| Compound | Symmetry | Case | experiment | Theory | Remark | Result |
|---|---|---|---|---|---|---|
| ZnSnCl6 | P3 | - | - | EV93 | - | calculated E_gap 1.85 eV |
| YScCTe | P63mc | - | - | DFT (LDA) | - | formation enthalpy -0.94 eV/atom |
| B2 TiAu | Pm-3m | at 5 GPa | TiAu (orthorhombic Pmma) at ambient pressure: ordered moment = 0.15 μB (for Ti, neutron diffraction) | r2SCAN+SOC | - | DOS within ~0.2 eV of EF 0.787 states/eV per atom; max. atomic spin moment ms 0.799 Bohr magnetons; largest absolute orbital contribution to an atom's magnetic moment 0.028 Bohr magnetons |
| ordered CdS0.25Se0.5Te0.25 | P-4m2 | +0.5% [001] uniaxial strain | - | hybrid DFT (HSE06) | - | calculated minimum vertical band gap 1.337 eV; E(ε) − E(0) 0.033 meV atom⁻¹; stress along the uniaxial loading direction (positive for tension) 0.127 GPa |
| Sr3Mg2As4 | C2/m | - | - | DFT-PBEsol | - | V/N 25.9 Å³ per atom |
| ordered Sn0.5Ge0.5O | Pc | +0.5% (010) biaxial strain | - | rev-vdW-DF2 | - | strong-absorption edge at α = 10 × 10⁴ cm⁻¹ 2.915 eV; reflectivity at 589 nm 23.78 %; refractive index n (λ = 589 nm) 2.903; extinction coefficient k at 589 nm 0.031; refractive index n (λ = 193 nm) 1.536; extinction coefficient k at 193 nm 1.234 |
| D022 niobium trialuminide | I4/mmm | - | - | LDA (VWN) | - | DOS within ~0.2 eV of EF 0.165 states/eV per atom; avg. Fermi velocity vF 2.887 10⁵ m/s |
| V6TeSe | P3 | at 3 GPa | - | DFT (r2SCAN) | - | DOS within ~0.4 eV of EF 0.583 states/eV per atom |
| AgMnSe2 | R3m | - | - | hybrid DFT (HSE06) | - | calculated E_gap 0.00 eV |
| V2AlO6 | C2/m | at the lattice parameters of V2InO6 | - | DFT (r2SCAN) | - | average nearest-neighbor distance ⟨dNN⟩ 1.792 Å; mean distance d_avg of the 6 nearest atoms from the Al site 2.061 Å |
| carbon dioxide phase III | - | +2.4% [100] uniaxial strain | - | HSE06+D3 | - | calculated minimum vertical band gap 8.720 eV; reciprocal of the direction-averaged inverse hole effective mass 3.184 m_0 |
| HgAt2 | I-42d | - | - | r2SCAN+rVV10 | doubtful: it includes the strain energy of another functional's geometry | formation enthalpy -0.44 eV/atom |